Computed values

compound  space group  case  experiment  method  remark  result
LaYGa2S6  P4/mmm, #123  -  -  GGA-PBEsol  -  average DOS within approximately ±0.2 eV of the Fermi level 0.229 states/eV per atom
Zr2AsO  R-3m  at 7.5 GPa  -  GGA-PBEsol  -  average DOS within approximately ±0.2 eV of the Fermi level 0.532 states/eV per atom; mean Fermi speed 4.658 10⁵ m/s
CdSnSSe  Amm2  at 6 GPa  -  vdW-DF  -  average DOS within approximately ±0.2 eV of the Fermi level 0.173 states/eV per atom; mean Fermi speed 4.240 10⁵ m/s
Pt5InAs  P4/mmm, #123  same cell size and shape as Pt5InSi  -  GGA-PBE  -  average DOS within approximately ±0.2 eV of the Fermi level 0.196 states/eV per atom
BaFe2PbO6  P4/mmm  on the lattice of SrFe2PbO6  -  GGA-PBE  -  average DOS within approximately ±0.2 eV of the Fermi level 0.220 states/eV per atom; spin polarization around the Fermi energy -13.16 %; maximum spin magnetic moment on a single atom 2.779 Bohr magnetons
HfVSi2  R-3m, #166  same cell size and shape as HfTaSi2  -  GGA-PBE  -  average DOS within approximately ±0.2 eV of the Fermi level 0.767 states/eV per atom; mean Fermi speed 2.857 10⁵ m/s
Sn2GeC  P-4m2, #115  +1% biaxial strain parallel to (001)  -  GGA-PBEsol  doubtful  average DOS within approximately ±0.2 eV of the Fermi level 0.156 states/eV per atom
CoNiSnSi  P4mm  -1.5% biaxial strain in the (001) plane, other dimensions held  -  PBEsol+SOC  doubtful  average DOS within approximately ±0.2 eV of the Fermi level 0.513 states/eV per atom
Au2O2Se  I4/mmm, #139  -  -  LDA  doubtful  average DOS within approximately ±0.2 eV of the Fermi level 0.787 states/eV per atom
NaMoSO  R3m  +2% biaxial strain in the (0001) plane, other dimensions held  -  r²SCAN+D3(BJ)-ATM  -  average DOS within approximately ±0.2 eV of the Fermi level 0.418 states/eV per atom; mean Fermi speed 4.557 10⁵ m/s; E_strained − E_unstrained 8.644 meV per atom; average of the two in-plane principal stresses (tension taken as positive) 4.893 GPa
TiWSi4  F222, #22  +1.6% biaxial strain parallel to (001)  -  RPBE  -  average DOS within approximately ±0.2 eV of the Fermi level 0.320 states/eV per atom; E_strained − E_unstrained 5.893 meV per atom; average of the two in-plane principal stresses (tension taken as positive) 4.237 GPa
Ta2NbCrV2C4  Pm, #6  -  -  LDA  -  average DOS within approximately ±0.2 eV of the Fermi level 0.600 states/eV per atom; maximum spin magnetic moment on a single atom 0.000 Bohr magnetons
Ta3V  P2/m, #10  +0.8% biaxial strain parallel to (001)  -  LDA  -  average DOS within approximately ±0.2 eV of the Fermi level 1.476 states/eV per atom
HfZn2  Fd-3m, #227  same cell size and shape as HfCo2  -  GGA-PBEsol  -  average DOS within approximately ±0.2 eV of the Fermi level 1.002 states/eV per atom; modulus of rigidity (Hill average) 111.2 GPa; isotropic Young's modulus in the Voigt–Reuss–Hill (VRH) scheme 293.7 GPa; single-crystal elastic constant C11 425.3 GPa; single-crystal elastic constant C12 197.8 GPa; single-crystal elastic constant C44 109.5 GPa
BaNbO3  Pm-3m, #221  same cell size and shape as EuNbO3  -  GGA-PBEsol  doubtful  average DOS within approximately ±0.2 eV of the Fermi level 0.226 states/eV per atom
CaCu5-type YCu5  P6/mmm, #191  -  -  LDA  doubtful: the average over energy may be far from the value at the Fermi level itself, and can even change the other way  average DOS within approximately ±0.2 eV of the Fermi level 0.551 states/eV per atom
AlFeCo2  P4/mmm, #123  same cell size and shape as BeFeCo2  CoFe0.5Al0.5 (Pm-3m): ordered moment 2.68 μB (film, 10 nm, for Fe, 300 K, XMCD sum rules)  GGA-PBEsol  -  average DOS within approximately ±0.2 eV of the Fermi level 0.556 states/eV per atom; mean Fermi speed 3.390 10⁵ m/s; spin polarization around the Fermi energy -1.04 %; maximum spin magnetic moment on a single atom 2.435 Bohr magnetons
CoP  P6_3/mmc, #194  -  -  LAK  -  average DOS within approximately ±0.2 eV of the Fermi level 0.513 states/eV per atom; mean Fermi speed 5.421 10⁵ m/s
Sr2HfRuO6  C2/m  +4.5% biaxial strain in the (001) plane, other dimensions held  -  MS2  -  average DOS within approximately ±0.2 eV of the Fermi level 0.140 states/eV per atom; spin polarization around the Fermi energy -96.14 %; maximum spin magnetic moment on a single atom 1.474 Bohr magnetons
heazlewoodite-type Ni3Se2  -  -  -  r²SCAN+rVV10  -  average DOS within approximately ±0.2 eV of the Fermi level 0.412 states/eV per atom
half-Heusler MgCuBi  -  -  -  GGA-PBEsol  -  average DOS within approximately ±0.2 eV of the Fermi level 0.188 states/eV per atom; mean Fermi speed 8.050 10⁵ m/s; polarization-averaged intraband plasma energy 3.863 eV; ⟨ρλ⟩ (orientational average) 27.09 10⁻¹⁶ Ω m²
AlCu  P-1, #2  under uniaxial strain of -1% in the [001] direction  -  GGA-PBE  -  average DOS within approximately ±0.2 eV of the Fermi level 0.219 states/eV per atom; E_strained − E_unstrained 0.880 meV per atom; axial stress under uniaxial loading (tensile positive) -1.876 GPa
Ag5CuSn2  Pmm2  -1.5% uniaxial strain along [100]  -  r²SCAN  -  average DOS within approximately ±0.2 eV of the Fermi level 0.270 states/eV per atom; E_strained − E_unstrained 1.015 meV per atom; axial stress under uniaxial loading (tensile positive) -1.137 GPa
FePb3S4  Cmmm  -  -  GGA-PBE  -  average DOS within approximately ±0.2 eV of the Fermi level 0.447 states/eV per atom; spin polarization around the Fermi energy -97.53 %; maximum spin magnetic moment on a single atom 3.227 Bohr magnetons